Within GW (G₀W₀@LDA), cubic perovskite sodium tantalum oxide is found to have a calculated E_g of 3.83 eV. Experiment gives NaTaO3 (orthorhombic, Pnma) a band gap of 4.1 eV (direct).
Within GGA-PBE, TlHF2 (space group P4/mmm) (at the lattice parameters of InHF2) is found to have a calculated E_g of 0.00 eV.
ordered Hf0.75Ti0.25N (space group Pm-3m) was studied in HSE06 hybrid DFT, where its calculated E_g equals 0.00 eV.
ilmenite-type zinc metastannate (space group R-3) was studied in GGA-PBEsol, where its calculated E_g equals 1.22 eV. In experiments on ZnSnO3 (R-3), the band gap is 3.7 eV (powder, optical absorption).
Within AM05, Hf3TiS8 (space group P-4m2) is found to have a calculated E_g of 0.31 eV.
Ti2Ru3RhAl2 (space group P4/mmm) was studied in GGA-PBEsol, where its calculated E_g equals 0.00 eV.
Within revPBE, TaNbN2 (space group P-6m2) is found to have a calculated E_g of 0.00 eV.
cubic germanium monotelluride (space group Fm-3m) was studied in GGA-PBEsol, where its calculated E_g equals 0.20 eV. As measured, GeTe (amorphous) has an optical gap of 0.52 eV (298 K, photon energy where absorption coefficient is 100 cm-1).
Within HSE06@PBE, a sheet of Sb2Te3 (antimony tritelluride) is found to have a calculated E_g of 1.03 eV.
Within GGA-PBE, cooperite (platinum monosulfide) is found to have a calculated E_g of 0.36 eV. As measured, it has an optical gap of 0.8 eV (300 K, direct).
KLaAl2As2 (space group Pm) was studied in PBE+D4, where its calculated E_g equals 0.22 eV.
MgPb3Cd2O6 (space group P4mm) (at 3 GPa) was studied in DFT-LDA, where its calculated E_g equals 0.96 eV.
ordered Ga0.5Al0.5As (space group Cm) was studied in r2SCAN meta-GGA, where its calculated E_g equals 1.44 eV.
Al4Sb3Bi (space group Cm) was studied in GGA-PBEsol, where its calculated E_g equals 0.72 eV.
Cd3Br4Cl2 (space group P-1) (-2.4% isotropic strain within the (100) plane) was studied in PBE0@PBE, where its calculated E_g equals 4.88 eV.
y-YDS was studied in RPBE, where its calculated E_g equals 5.43 eV.
LiPb2ReO6 (space group Fm-3m) was studied in HSE06@PBE, where its calculated E_g equals 2.81 eV.
cubic GdNiSb was studied in HSE06 hybrid DFT, where its calculated E_g equals 0.34 eV.
suredaite (PbSnS3) was studied in GGA-PBEsol, where its calculated E_g equals 0.98 eV. When it is measured, the band gap is 1.05 eV (orthorhombic).
Within HSE06@PBE, ZnIn2O4 (zinc indate) (space group Pnma) (remark: doubtful: the k-points may have missed a band edge, or a crossing of bands) is found to have a calculated E_g of 2.14 eV.
Within r2SCAN meta-GGA, Pt3Al (space group P4/mbm) is found to have a calculated E_g of 0.00 eV.
AlB5Sb6 (space group P-6m2) was studied in PBE+D4, where its calculated E_g equals 0.00 eV.
LiVF3 (space group R-3) (-3% isotropic strain within the (0001) plane) was studied in WC, where its calculated E_g equals 2.11 eV.
GeBi2Sb2Te7 (space group P3m1) was studied in GGA-PBEsol, where its calculated E_g equals 0.27 eV.
Within SCAN, Ir4Pd4GeSi7 (space group Pm) (under +1.5% shear between [010] and [001]) is found to have a calculated E_g of 0.00 eV.
A sheet of As2Se3 (arsenic(III) selenide) (isotropic in-plane strain of +2.4%) was studied in HSE06@PBE, where its calculated E_g equals 2.33 eV.
Within HSE03, SnGeSi2O8 (space group Cmmm) is found to have a calculated E_g of 3.76 eV.
Within MS2, In2GaAlAs4 (space group P3m1) (remark: doubtful: so small a gap may close between the k-points) is found to have a calculated E_g of 0.10 eV.
Within HSE06@PBE, KLiO8I2 (space group R-3m) is found to have a calculated E_g of 4.19 eV.
Within PBEsol+SOC, fluorite zirconium oxide is found to have a calculated E_g of 3.31 eV. As measured, it has a band gap of 5.8 eV (cubic fluorite, indirect).
ordered Mg0.5Zn0.5O (space group C2/m) (uniaxial [010] strain of +3%) was studied in r2SCAN meta-GGA, where its calculated E_g equals 2.58 eV. In experiments on Mg0.5Zn0.5O (alloy), the band gap is 4.5 eV (film).
SnSi2O6 (space group C222) (at 4 gigapascals) was studied in HSE06@PBE, where its calculated E_g equals 5.13 eV.